hexagonal La$_{2}$O$_{3}$, (0001) biaxial strain, ε = -2% / r2SCAN / calculated smallest direct gap 4.396 eV; vs measured: La2O3 (C-form, Ia-3): optical gap 5.6 eV (film, onset of strong absorption, UV absorption edge)
BiGaO$_{3}$ (R3c, no. 161) / HSE06@PBE / calculated smallest direct gap 4.627 eV
Cd$_{4}$ZnHgTe$_{6}$ (Pm, no. 6), uniaxially strained by +1.5% along [010] / HSE06@PBE / calculated smallest direct gap 1.085 eV
La$_{2}$OSe$_{2}$ (Pnma, no. 62) / HSE06 / calculated smallest direct gap 2.526 eV
WSSe, two-dimensional crystal / PBE / calculated smallest direct gap 1.674 eV
SnSi$_{2}$O$_{6}$ (C2, no. 5), (001) biaxial strain, ε = +1.5% / HSE06@PBE / calculated smallest direct gap 5.428 eV
InGa2AlP4 (Amm2), -3% biaxial strain in the (100) plane / GW (G0W0 from PBE) / calculated smallest direct gap 1.554 eV
ordered Si$_{2.5}$Ge$_{0.5}$N$_{4}$ (Pm, no. 6), (001) biaxial strain, ε = -1.5% / HSE06@PBE / calculated smallest direct gap 5.702 eV
Ba$_{3}$SrNb$_{2}$O$_{9}$ (P$\bar{3}$m1, no. 164), uniaxially strained by -2% along [0001] / PBE / calculated smallest direct gap 2.947 eV
ordered Cd$_{0.5}$Zn$_{0.5}$WO$_{4}$ (P2, no. 3), +3% [010] uniaxial strain, lateral dimensions fixed / HSE06@PBE / calculated smallest direct gap 4.768 eV
InScO$_{3}$ (R3c, no. 161), constrained to the GaScO$_{3}$ lattice / PBE / calculated smallest direct gap 3.465 eV
InGa5Sc2N8 (P-42m) / HSE06 / calculated smallest direct gap 3.265 eV
Al$_{3}$B$_{5}$N$_{8}$ (Pmm2, no. 25) / PBE0 / calculated smallest direct gap 5.009 eV
wurtzite InN (P6$_{3}$mc, no. 186), uniaxially strained by -1% along [0001] / HSEsol / calculated smallest direct gap 0.731 eV; vs measured: unstrained InN (P63mc): band gap 0.7 eV (approximate)
LaSi2NbO8 (I-4m2) / r2SCAN / calculated smallest direct gap 2.749 eV
AlTaO$_{4}$ (C2/m, no. 12), uniaxially strained by -2.25% along [010] / LDA / calculated smallest direct gap 4.383 eV
GeSiO4 (P63), -1.5% biaxial strain in the (0001) plane / PBEsol / calculated smallest direct gap 4.430 eV
Mg$_{2}$In$_{2}$O$_{5}$ (P6$_{3}$/mmc, no. 194) / HSE06@PBE / calculated smallest direct gap 2.964 eV
2H-Si, (0001) biaxial strain, ε = -0.75% / HSE06@PBE / calculated smallest direct gap 1.831 eV; vs measured: unstrained Si (Fd-3m): smallest direct gap 3.5 eV (298 K, at zone centre)
YBi2O4Cl (P4/mmm), +2.25% biaxial strain in the (110) plane / r2SCAN / calculated smallest direct gap 2.110 eV
Ba$_{2}$BiSbO$_{6}$ (Fm$\bar{3}$m, no. 225) / r2SCAN / calculated smallest direct gap 3.345 eV
ordered PbHf$_{0.5}$Ti$_{0.5}$O$_{3}$ (Fm$\bar{3}$m, no. 225), uniaxially strained by +2.4% along [110] / r2SCAN / calculated smallest direct gap 2.790 eV
ordered Cd$_{0.5}$Zn$_{0.5}$S$_{0.5}$Se$_{0.5}$ (P3m1, no. 156) / PBE0 / calculated smallest direct gap 2.512 eV; vs measured: Cd0.5Zn0.5S0.5Se0.5 (wurtzite, P63mc): band gap 2.45 eV (film, 300 K, optical transmission)
GeTiO3 (Pm-3m) / HSEsol / calculated smallest direct gap 3.107 eV
PbSnSSe (R3m) / LAK (remark: doubtful: it relaxed to a cell whose proportions differ from the given one's by over 8%) / calculated smallest direct gap 1.183 eV
ScAlO$_{3}$ (R3c, no. 161), (0001) biaxial strain, ε = +3% / GW (G0W0 from PBEsol) / calculated smallest direct gap 6.745 eV
SiZrO$_{4}$ (Cmmm, no. 65) / HSE06 / calculated smallest direct gap 3.101 eV
CdI2-type HfS$_{2}$ / LDA / calculated smallest direct gap 1.540 eV
wurtzite GaP, uniaxially strained by -0.8% along [0001] / HSE06@PBE / calculated smallest direct gap 2.083 eV; vs measured: GaP (P63mc): band gap 2.19 eV (nanostructure, film, 10 K, photoluminescence excitation)
wurtzite SiC / optB88-vdW / calculated smallest direct gap 4.070 eV; vs measured: SiC (3C, F-43m): smallest direct gap 6.0 eV (298 K)
low cristobalite (SiO$_{2}$), +2.25% shear, axes [001] and [100] / AM05 / calculated smallest direct gap 5.830 eV; vs measured: unstrained SiO2 (P42/mnm): optical gap 8.75 eV (single crystal, 290 K, optical absorption threshold)
ZrNF (F$\bar{4}$3m, no. 216), uniaxially strained by +0.5% along [001] / HSE06@PBE / calculated smallest direct gap 5.450 eV